Formula & Space group & Case & Theory & Remark & Result & expt. \\
\hline
Na1 P1 & - & (001) film, about 10 Å thick, with Cs for the outermost Na & TASK & doubtful: the result may have an error that comes from the set-up or the analysis & calculated smallest direct gap 0.634 eV & - \\
CuSiO3 & Pmma & - & CAM-B3LYP & not the ground state & calculated widest gap near the Fermi level 7.061 eV; calculated gap between filled and empty levels 7.061 eV; largest spin moment on one atom 0.779 μB & CuSiO3 (dehydrated dioptase, R-3): band gap 3.52 eV (powder, 300 K, UV-VIS reflectance) \\